At the SevenNet-l3i5 (machine-learned potential) level, Pb3HgTe4 (P-43m) shows a formation enthalpy of -0.20 eV/atom.

Experimentally, Ti3Ir (Pm-3n) has a volume of 15.71 Å³/atom (diffraction). At the GGA-PBEsol level, Ti3Ir (P4/mmm) shows an atomic volume of 15.1 Å^3/atom.

At the GGA-PBEsol level, Al2STe2 (Imm2) shows a θ_D^el of 221.7 K.

At the AM05 level, BaAsO3 (Fm-3m) shows a theoretical bandgap of 0.61 eV.

At the GGA-PBEsol level, ordered HgSe0.125Te0.875 (Pmm2) (+2.4% isotropic strain within the (001) plane) shows an atomic volume of 34.3 Å^3/atom.

According to DFT-LDA, Na4GaBr5 (C2/m) (on the lattice of Na4GaI5) has a theoretical bandgap of 3.32 eV.

At the PET-OMAD-S (machine-learned potential) level, Zr4VN5 (R-3m) shows a Voigt–Reuss–Hill shear modulus of 130.3 GPa, a Young's modulus (Voigt–Reuss–Hill average) of 332.9 GPa, a C11 of 402.0 GPa, a C12 of 151.5 GPa, a C13 of 190.3 GPa and a C33 of 378.5 GPa.

According to GGA-PBEsol, Ta2In2C (R-3m) has an atomic volume of 17.2 Å^3/atom.

At the HSE level, ordered GeS0.6Te0.4 (Immm) shows a theoretical bandgap of 0.16 eV.

According to r²SCAN, InSbS2 (C2/m) has a formation enthalpy of -0.50 eV/atom.

At the GGA-PBEsol level, Cu6Sn (R-3m) shows a formation enthalpy of 0.03 eV/atom.

According to GGA-PBEsol, Co2GaGe (Fm-3m) (uniaxially strained by +0.75% along [111]) has an a-axis lattice constant of 5.720 Å, a volumetric mass density of 9.234 g/cm3, an avg. NN distance r_NN of 2.471 Å, a d_min(Co–first shell) of 2.471 Å, a maximum distance from Co to its first-shell neighbors of 2.496 Å and a mean transverse normal strain of -0.268 %.

At the GGA-PBEsol level, Ti2FeIr2PdTl2 (P-4m2) shows a formation enthalpy of -0.20 eV/atom.

At the DD-r²SCANH level, Na3AuTe2 (I4132) (+3.6% uniaxial strain along [111]) shows a theoretical bandgap of 3.52 eV.

At the GGA-PBEsol level, Mg3Hg2Se2Te3 (Imm2) shows a formation enthalpy of -0.59 eV/atom.

According to PBEsol+SOC, TiGa7 (Fm-3m) (-1% isotropic strain within the (001) plane) has a density of states within about 0.2 eV of the Fermi energy of 0.523 states/eV per atom, an E_strained − E_unstrained of 1.050 meV/atom and a mean in-plane stress (negative in compression) of -0.903 GPa.

At the DFT-LDA level, C13H9BrN2O2Te (P2_1/c) (remark: doubtful) shows a m_h* (harmonic average over directions) of 5.894 m_0.

At the r²SCAN level, Zn5Sc3 (Cmmm) shows a formation enthalpy of -0.34 eV/atom.

At the GGA-PBEsol level, elpasolite cesium sodium scandium chloride (-2% isotropic strain within the (001) plane) (remark: doubtful) shows a m_h* (harmonic average over directions) of 1.536 m_0.

According to GGA-PBEsol, HfTa2C (Cmmm) (+1% uniaxial strain along [100]) has an atomic volume of 15.8 Å^3/atom.

According to GGA-PBEsol, CuNb2O6 (copper(II) niobate) (C2/m) (remark: not the ground state; doubtful: the gap is so narrow that the bands may be inverted) has a m_h* (harmonic average over directions) of 1.365 m_0.

According to r²SCAN+D3(BJ), HfTe (P4/nmm) (+2.4% isotropic strain within the (001) plane) has a theoretical bandgap of 0.00 eV.

At the MACE-MPA-0 (machine-learned potential) level, CsK2OCl (P4/mbm) shows an atomic volume of 30.7 Å^3/atom.

At the GGA-PBEsol level, Yb4Sb2O (I4/mmm) shows a strong-absorption onset (α = 10 μm⁻¹) of 1.550 eV, a R(589 nm) of 34.96 %, a n(589 nm) of 3.588, an imaginary part of the refractive index at 589 nm of 1.009, a n(193 nm) of 1.329 and an imaginary part of the refractive index at 193 nm of 1.815.